First-principles data

vdW-DF-cx predicts that tetragonal CdAg2 in I4/mmm, No. 139 (+0.75% biaxial strain in the (001) plane) has a D(E) averaged from about 0.2 eV below to about 0.2 eV above E_F of 0.283 states/eV per atom, a strain-induced change in total energy of 0.539 meV/atom and an average in-plane stress (tensile positive) of 0.658 GPa.
GGA-PBEsol predicts that rhombohedral Sc in R-3m, No. 166 has a D(E) averaged from about 0.2 eV below to about 0.2 eV above E_F of 1.846 states/eV per atom and an average band velocity magnitude at E_F of 2.079 10⁵ m/s.
GGA-PBE predicts that rock-salt NbC in Fm-3m has a D(E) averaged from about 0.2 eV below to about 0.2 eV above E_F of 0.356 states/eV per atom, an average band velocity magnitude at E_F of 8.269 10⁵ m/s, an arithmetic mean of the Voigt and Reuss shear moduli of 206.1 GPa, an E_VRH of 503.5 GPa, an elastic constant C11 of 660.0 GPa and an elastic constant C12 of 121.8 GPa. As measured, it has a shear modulus of 188 GPa (B1, 300 K), a Young's modulus of 580 GPa, a C11 of 620 GPa (rock salt, single crystal) and a C12 of 200 GPa (rock salt, single crystal).
r²SCAN gives cubic MoSrO3 in Pm-3m, No. 221 a D(E) averaged from about 0.2 eV below to about 0.2 eV above E_F of 0.362 states/eV per atom, an arithmetic mean of the Voigt and Reuss shear moduli of 89.56 GPa, an E_VRH of 233.8 GPa, an elastic constant C11 of 372.0 GPa, an elastic constant C12 of 114.6 GPa and an elastic constant C44 of 70.02 GPa. When MoSrO3 (Pm-3m) is measured, the shear modulus is 70 GPa (cubic perovskite).
optB86b-vdW predicts that tetragonal Cu4KSe3 in P4/mmm, No. 123 (+2.4% uniaxial strain along [100], other dimensions held) has a D(E) averaged from about 0.2 eV below to about 0.2 eV above E_F of 0.435 states/eV per atom.
GGA-PBEsol predicts that a sheet of VWS2Se2 (+4% uniaxial strain in its plane, at right angles to a shortest lattice vector, other dimensions held) has a D(E) averaged from about 0.2 eV below to about 0.2 eV above E_F of 0.540 states/eV per atom, a strain-induced change in total energy of 15.97 meV/atom and an in-plane uniaxial stress (+ tensile, − compressive) of 4.238 N/m.
r²SCAN predicts that tetragonal HfSiSe in P4/nmm, No. 129 (on the lattice of HfSiS) has a D(E) averaged from about 0.2 eV below to about 0.2 eV above E_F of 0.128 states/eV per atom.
GGA-PBEsol predicts that trigonal SnAuAg2 in P3m1, No. 156 (remark: doubtful) has a D(E) averaged from about 0.2 eV below to about 0.2 eV above E_F of 0.303 states/eV per atom and an average band velocity magnitude at E_F of 11.09 10⁵ m/s.
GGA-PBEsol predicts that Ba2CuTeSe6 in I4/m (at 1 GPa) has a D(E) averaged from about 0.2 eV below to about 0.2 eV above E_F of 0.243 states/eV per atom.
GGA-PBE gives CoCu in C2/m (+0.8% uniaxial strain along [100]) (remark: doubtful: the average over energy may be far from the value at the Fermi level itself, and can even change the other way) a D(E) averaged from about 0.2 eV below to about 0.2 eV above E_F of 1.010 states/eV per atom, an average band velocity magnitude at E_F of 2.561 10⁵ m/s and a spin polarisation near the Fermi level of -66.53 %.
GGA-PBE predicts that tetragonal OsZrSr2O6 in P4/mmm, No. 123 has a D(E) averaged from about 0.2 eV below to about 0.2 eV above E_F of 0.326 states/eV per atom, a spin polarisation near the Fermi level of 3.72 % and a largest on-site spin moment of 0.252 μB.
GGA-PBE predicts that orthorhombic AuLa in Cmcm, No. 63 (at 0.5 GPa) has a D(E) averaged from about 0.2 eV below to about 0.2 eV above E_F of 0.720 states/eV per atom and an average band velocity magnitude at E_F of 4.412 10⁵ m/s.
GGA-PBE predicts that trigonal MoNbN2 in P3m1, No. 156 has a D(E) averaged from about 0.2 eV below to about 0.2 eV above E_F of 0.610 states/eV per atom.
LDA gives trigonal GeSi4C4Sn in P3m1, No. 156 (remark: doubtful) a D(E) averaged from about 0.2 eV below to about 0.2 eV above E_F of 0.192 states/eV per atom.
LDA gives fcc Au a D(E) averaged from about 0.2 eV below to about 0.2 eV above E_F of 0.281 states/eV per atom, an average band velocity magnitude at E_F of 13.46 10⁵ m/s, an arithmetic mean of the Voigt and Reuss shear moduli of 24.78 GPa, an E_VRH of 71.30 GPa, an elastic constant C11 of 211.3 GPa and an elastic constant C12 of 184.0 GPa. In the lab, it shows a shear modulus of 28 GPa (fcc, polycrystal), a Young's modulus of 78 GPa (293 K), a C11 of 201.6 GPa (single crystal, 0 K) and a C12 of 162.98 GPa (single crystal, 296.5 K).
revPBE gives AuInPtSn in F-43m a D(E) averaged from about 0.2 eV below to about 0.2 eV above E_F of 0.516 states/eV per atom and an average band velocity magnitude at E_F of 8.606 10⁵ m/s.